Simulation summary

BaLiB3S6 (Cc), (001) in-plane biaxial strain of +3% | PBE | E(ε) − E(0) 5.645 meV atom⁻¹ | average in-plane stress (σ_xx + σ_yy)/2 (tensile > 0) 1.317 GPa
CdHgSe2 (P3m1), shear strain of +1.5% between the [1-100] and [0001] directions | PBE0 | computed direct gap E_g,dir 1.027 eV
Pt4GeSi3 (Pm) | SevenNet-l3i5 (machine-learned potential) | lowest zone-center optical phonon frequency (negative if imaginary) -33.93 cm⁻¹
ZnCd2MgO4 (Cm), -0.75% strain applied along the [100] axis | PBEsol | longest Mg bond length in the first coordination shell 2.042 Å | average lateral strain 0.310 %
W4S3Se5 (P3m1), (0001) in-plane biaxial strain of +2% | LDA | hole conductivity effective mass (directional harmonic mean) 0.767 m_0
WPbS2Se2 (P2/m) | LDA (remark: doubtful) | density of states N(E) averaged over approximately E_F ± 0.2 eV 0.358 states/eV per atom
beta-NaFeO2-type lithium indium disulfide, shear strain of +1.5% between the [100] and [010] directions | PBE | lowest zone-center optical phonon frequency (negative if imaginary) 55.54 cm⁻¹
sinoite (disilicon dinitride oxide), (010) in-plane biaxial strain of -3% | PBE+D3(BJ) | CBM effective mass 1.10 m_0
triiron silicide (Pm-3n) | PBE | ΔE_f -0.26 eV atom⁻¹ [experiment: Fe3Si (Fm-3m): formation enthalpy = -103 kJ/mol (at 298 K, by metal solution calorimetry)]
HfCdCu2O4 (P4mm) | rVV10 | density of states N(E) averaged over approximately E_F ± 0.2 eV 0.210 states/eV per atom
Ti4C3N (Pm-3m), (001) in-plane biaxial strain of +0.8% | PBEsol | density of states N(E) averaged over approximately E_F ± 0.2 eV 0.225 states/eV per atom | E(ε) − E(0) 2.368 meV atom⁻¹ | average in-plane stress (σ_xx + σ_yy)/2 (tensile > 0) 4.921 GPa
SnCdO2 (P4/nmm) | r2SCAN+D3(BJ) | hole conductivity effective mass (directional harmonic mean) 0.632 m_0
CrTi2CN2 (P3m1) | MACE-MPA-0 (machine-learned potential) | ΔE_f -1.15 eV atom⁻¹
columbium (Im-3m) | AM05 | compression modulus 189 GPa [experiment: bulk modulus = 169 GPa (298 K, isothermal, ultrasonic)]
Y2ScInN4 (R3m) | PBE | computed direct gap E_g,dir 1.496 eV
ZnCoSiO4 (Imma), (100) in-plane biaxial strain of +1% | PBEsol | computed direct gap E_g,dir 0.706 eV
TiVO4, sheet | PBEsol | density of states N(E) averaged over approximately E_F ± 0.2 eV 0.565 states/eV per atom | spin polarisation in the vicinity of the Fermi level 99.89 %
MoW3C4 (Amm2) | MACE-MPA-0 (machine-learned potential) | lowest zone-center optical phonon frequency (negative if imaginary) 140.9 cm⁻¹
TiZrBa2O6 (P4mm), (001) in-plane biaxial strain of +1% | rigid-ion Morse (force field) (remark: doubtful) | volume per atom 13.9 A^3/atom
TiNbCo4 (R-3m) | PET-OMat-S (machine-learned potential) | C44 94.80 GPa | Poisson's ratio (Voigt–Reuss–Hill average) 0.274 | speed of sound (longitudinal, polycrystalline) 6.288 km/s | S-wave velocity of the polycrystalline material 3.508 km/s | θ_D from the mean sound velocity 501.7 K
indium metal (P63/mmc) | PBE (remark: doubtful) | density of states N(E) averaged over approximately E_F ± 0.2 eV 0.442 states/eV per atom | mean Fermi velocity ⟨v_F⟩ 12.22 10⁵ m/s
indium(II) telluride (P63/mmc), (0001) in-plane biaxial strain of -1.2% | r2SCAN+rVV10 | computed E_gap 0.53 eV [experiment: InTe (P63/mmc): band gap = 1.8 eV (film, 2 layers, scanning tunnelling spectroscopy)]
InSc5N6 (P-6m2) | MACE-MPA-0 (machine-learned potential) | ΔE_f -1.52 eV atom⁻¹
beta-tungsten diphosphide, (100) in-plane biaxial strain of +1% | PBEsol | density of states N(E) averaged over approximately E_F ± 0.2 eV 0.180 states/eV per atom